First-principles data

NiTeSe (Pmn21), in the unit cell of PdTeSe; SG4; N(E) within ~0.2 eV of E_F 0.595 states/eV per atom
InGaAlBP4 (I-4); DFT-r2SCAN; unit-cell parameter a 5.352 Å; length of lattice vector c 10.62 Å; ρ_calc 3.779 g/cm3; mean nearest-neighbour distance 2.177 Å
ordered Hf0.2Zr0.8 (Immm), (010) biaxial strain, ε = +2%; WC; N(E) within ~0.2 eV of E_F 0.961 states/eV per atom
L10 iron platinum (P4/mmm), in the unit cell of RuPt; DFT-HSE06 (remark: without LO-TO splitting); highest phonon wavenumber at q = 0 (without LO–TO splitting) 231 cm-1
LaBiAl2O6 (R3); CAM-B3LYP+SOC; V/N 11.0 Å³/atom
Ba4Sr2Se3Te3 (P-1); r2SCAN+rVV10 (remark: doubtful); conduction-band effective mass 0.39 m₀
BiSbS2O2 (Cmcm); DFT-PBEsol (remark: doubtful: the cell and its end members may not have kept one structure); energy relative to the composition-weighted average of BiSO and SbSO in their I4/mmm forms -10.85 meV atom⁻¹
ordered Al0.5In0.5Pt (Cmcm); DFT (LDA); E_form -0.69 eV atom⁻¹
TiCo5 (Cmmm); SOGGA11; net magnetic moment μ 0.87 Bohr magnetons per atom
RuPt3 (Pmmm); DFT-PBEsol; N(E) within ~0.2 eV of E_F 1.304 states/eV per atom; Hill-averaged shear modulus G_H 126.0 GPa; VRH-averaged elastic modulus E 332.1 GPa; Poisson's ratio (Voigt–Reuss–Hill average) 0.318; longitudinal acoustic velocity (polycrystalline average) 4.916 km s⁻¹; S-wave velocity of the polycrystalline material 2.538 km s⁻¹
Sr2NBr (R3m); DFT-r2SCAN (remark: without LO-TO splitting); highest phonon wavenumber at q = 0 (without LO–TO splitting) 387 cm-1
HfSnS4 (P3m1), (0001) biaxial strain, ε = +0.75%; rev-vdW-DF2; computed band gap E_g 1.03 eV
Ba2MnTeO6 (Fm-3m); HSE12s (remark: not the ground state); computed band gap E_g 3.17 eV
Nb3Rh (Fm-3m); PET-OMat-S (machine-learned potential); V/N 17.1 Å³/atom; vs experiment: Nb3Rh (Pm-3n): volume 16.73 Å³/atom (diffraction)
MgCd2Zn3Se6 (P3m1); PBEsol+D3(BJ); computed band gap E_g 0.89 eV
CsZnSb (P63/mmc); DFT-PBEsol; V/N 34.9 Å³/atom
ordered Si2.5Ge1.5C (R3m), under 8 GPa pressure; DFT-PBEsol (remark: without LO-TO splitting); highest phonon wavenumber at q = 0 (without LO–TO splitting) 748 cm-1
TiNbVW (F-43m), under 6 GPa pressure; AM05; minimum optical phonon frequency ω_min at the Γ point (imaginary modes negative) 181.1 cm-1
Ba3Pd3Zn3GaSi2 (Cm); rev-vdW-DF2; N(E) within ~0.4 eV of E_F 0.586 states/eV per atom
SrCaPt2Ga (Imm2), -0.5% biaxial strain in the (010) plane; SevenNet-0 (machine-learned potential) (remark: without LO-TO splitting); highest phonon wavenumber at q = 0 (without LO–TO splitting) 174 cm-1
ZrNbMoPd (F-43m); DFT-HSE06; V/N 17.3 Å³/atom
InGa2Al3Sb6 (P3m1), -1% biaxial strain in the (11-20) plane; r2SCAN+SOC; elastic strain energy 2.120 meV atom⁻¹; avg. in-plane stress (+ = tension) -1.136 GPa
MoCu2Ag (P4/mmm), in the unit cell of MoPt2Ag; DFT-HSE06; N(E) within ~0.2 eV of E_F 0.424 states/eV per atom; mean Fermi speed 4.655 10⁵ m/s
Ruddlesden-Popper barium orthostannate (I4/mmm), under uniaxial strain of +1% in the [110] direction; DFT-r2SCAN; minimum optical phonon frequency ω_min at the Γ point (imaginary modes negative) 86.92 cm-1; average high-frequency dielectric constant 3.992; static refractive index n(0) averaged over directions 1.998